Computed values

anti-Ruddlesden-Popper Sr₄P₂O (I4/mmm) by DFT-r2SCAN => r2SCAN high-frequency relative permittivity 6.33
TiGa2Si (I4/mmm) by DFT-r2SCAN => formation energy -0.29 eV/atom
Au3Cd (Pm-3m) by phonons alone in r2SCAN, at 300 K => mean free path of conduction electrons at 300 K with the r2SCAN meta-GGA 14.2 nm
KHgScS₃ (P2₁/m), gap: HSE06, wavelength: 589, thickness: 500 by an independent-particle absorption spectrum (r2SCAN+rVV10, shifted to HSE06's gap) (remark: on HSE06's gap) => optical absorption coefficient α at 589 nm 0.00 per μm, theoretical maximum solar cell efficiency for a film 500 nm thick 2.1 %, refractive index n (λ = 589 nm) 2.47, double refraction for 589 nm light 0.565, Abbe's number 11.3
CaMgAsI (R-3m) by HSE06+D3 => formation energy -1.37 eV/atom
Ca₂Ir (I4/mcm) by r2SCAN+rVV10 => flat-surface absorptance averaged over the solar spectrum 48 %, plasmonic quality factor −ε_1/ε_2 at 300 nm 0.09, second-highest principal plasma energy divided by the highest 0.64
BaCd3Ge2 (P6/mmm) by DFT-r2SCAN => net magnetization 0.00 Bohr magnetons per atom
TiTa3S8 (P-3m1) by DFT-r2SCAN => net magnetization 0.00 Bohr magnetons per atom
ScAs₂P₃ (P2₁/m), gap: G0W0, wavelength: 1064, thickness: 500 by r2SCAN with independent particles and G0W0's gap, at long wavelengths => independent-particle refractive index in the long-wavelength limit 3.85, static birefringence Δn (IPA) 0.349
SrSn₃S₄ (R3m) by DFT-r2SCAN => cell volume per atom 27.4 A^3/atom
Li₂TlBi₂ (I4mm) by r2SCAN+rVV10, for the best-conducting or the mean polarisation => lowest plasmon excitation energy (polarization-averaged or polarized along the best-conducting direction) 11.52 eV
chalcopyrite BeSiAs₂ by DFT-HSE06 => formation energy -0.29 eV/atom
BaCo2P2 (I4/mmm) by r2SCAN, from the optical spectrum => ħω_p (Drude) 4.28 eV
ScNi (Cmcm) by DFT-r2SCAN => cell volume per atom 16.3 A^3/atom; vs measured: ScNi (Pm-3m): volume 15.94 Å³/atom (diffraction)
K3Ba2Bi3 (I4cm), temperature: 300 by Boltzmann equation in PET-MAD, on a structure that the potential relaxed and DFT didn't => ratio of coherences' conductivity κ_C to total lattice thermal conductivity at 300 K (Boltzmann equation, machine-learned force field) 14 %, relative contribution of four-phonon processes to the scattering of heat-carrying modes at 300 K, from the Boltzmann transport equation with a machine-learned potential 8 %, Λ at κ_cum/κ_L = 0.5 (MLP-based phonon BTE, 300 K) 25.1 nm
MgAl₂Si₂ (P-3m1) by phonons alone in PBEsol, at 300 K => electron mean free path at 300 K 8.7 nm
Ge4Te3S (R3m) by DFT-HSE06 => theoretical energy band gap 0.46 eV
cubic cesium hexafluoroaluminate by DFT-r2SCAN => net magnetization 0.00 Bohr magnetons per atom
LiTi3P4 (R-3m) by DFT-r2SCAN => crystallographic density D_x 3.47 g/cm^3, signed distance to the hull of all other phases (positive above) 85 meV atom⁻¹, cohesive energy of the solid 4.70 eV/atom, density of states at the Fermi energy 0.36 per eV per atom
Li₄ZnAs₂ (R3m) by r2SCAN+rVV10 => crystallographic density D_x 3.76 g/cm^3, signed distance to the hull of all other phases (positive above) 18 meV atom⁻¹, cohesive energy of the solid 2.75 eV/atom
BeTi3N4 (R3m) by r2SCAN+rVV10 => formation energy -1.75 eV/atom
CsNaLi₃Cl₅ (Pm) by DFT-PBEsol => cell volume per atom 23.7 A^3/atom
LiBeAs (Pnma) by DFT-HSE06 => net magnetization 0.00 Bohr magnetons per atom
La₃Th₅ (Im-3m) by r2SCAN+rVV10 => crystallographic density D_x 10.12 g/cm^3, signed distance to the hull of all other phases (positive above) 38 meV atom⁻¹, cohesive energy of the solid 5.52 eV/atom, density of states at the Fermi energy 1.43 per eV per atom